First-principles data

compound & symmetry & measured & functional & remark & result \\
\hline
MgIr & Pm-3m & - & DFT (r2SCAN) & - & Ir 5d orbital occupancy per atom 8.5; occupied Ir 5d band center relative to the Fermi level -1.95 eV \\
Cs2BaNpF8 & #119 & - & r2SCAN shifted to the HSE06 gap & - & zero-frequency electronic refractive index 1.51; ε_∞ 2.29; n(589 nm) 1.52; static electronic birefringence 0.001; double refraction for 589 nm light 0.001; V-number 82 \\
CoPt12Sn3 & P4/mmm & - & DFT (r2SCAN) & metallic, and in good metals electrons carry most of the heat & bulk/shear modulus ratio 3.23; speed of longitudinal sound waves 4.21 km/s; shear wave velocity 1.97 km/s; average sound velocity 2.22 km/s; T_D 263 K; κ_min 0.72 W/mK \\
Sr2Ir2Al & #15 & - & DFT (r2SCAN) & - & real permittivity ε′ at 633 nm 2.6; Im(ε) at 633 nm 15 \\
WMoSe4 & #35 & Mo0.5W0.5Se2 (monolayer, P63/mmc): optical gap 1.65 eV (monolayer, 12 K, photoluminescence); WMoSe4 (alloy, P63/mmc): smallest direct gap 1.6 eV (80 K, reflectance) & GW (G0W0 from r2SCAN) & - & calculated direct gap E_g^dir 1.82 eV; Z(VBM) 0.75; quasiparticle weight at the conduction band minimum 0.76; calculated band gap with SOC 1.37 eV; calculated spin-orbit-corrected direct band-gap energy 1.64 eV \\
LaNi8P2 & C2/m & - & DFT (r2SCAN) & - & ⟨V_Bader⟩(La) 18.8 Å^3; ⟨V_Bader⟩(Ni) 11.5 Å^3; ⟨V_Bader⟩(P) 13.4 Å^3 \\
BiSn4TeSe2 & #10 & - & r2SCAN+rVV10 & - & hyperbolic bandwidth 0.00 eV; mean imaginary part of the interband dielectric function from 800 to 2500 nm 35 \\
Sc2PtGe2 & C2/m & - & DFT (r2SCAN) & - & shortest Pt–Ge bond length 2.47 angstrom; shortest Sc–Ge bond length 2.82 angstrom \\
ErICl2 & C2/m & - & r2SCAN+rVV10 & - & electron effective mass m* 0.90 m_e \\
MgZr2Nb & #123 & - & DFT (r2SCAN) & - & ⟨V_Bader⟩(Mg) 12.2 Å^3; ⟨V_Bader⟩(Zr) 23.1 Å^3; ⟨V_Bader⟩(Nb) 27.3 Å^3 \\
Co2MnIn & #123 & - & DFT (r2SCAN) & - & absorptive part of the interband relative permittivity at 3 eV 19; absorptive part of the interband relative permittivity at 5 eV 8.7 \\
MgPt4Ge2 & #136 & - & DFT (r2SCAN) & - & reflectivity at 450 nm 52 %; reflectivity at 550 nm 56 %; reflectivity at 633 nm 55 %; reflectivity at 650 nm 55 % \\
ZrNi4B & P6/mmm & - & DFT (r2SCAN) & - & ⟨q_Bader⟩(Zr) 1.75 e; ⟨q_Bader⟩(Ni) -0.36 e; ⟨q_Bader⟩(B) -0.32 e \\
Cs4Pm3BiS8 & R-3m & - & r2SCAN+rVV10 & 4f levels left out & E_hull 0.0 meV per atom; mass density 4.90 g/cc; heat of formation with spin-orbit effects included -1.823 eV per atom \\
Ba4SnP4 & #137 & - & r2SCAN+rVV10 & - & EFG tensor eigenvalue V_zz for P 8.60 ×10²¹ V/m²; asymmetry parameter η of the P EFG tensor 0.29 \\
Ag2As3Se6 & #12 & - & DFT (r2SCAN) & - & L* 79; redness (a*) -1; colour coordinate b* -6; chroma C* 6 \\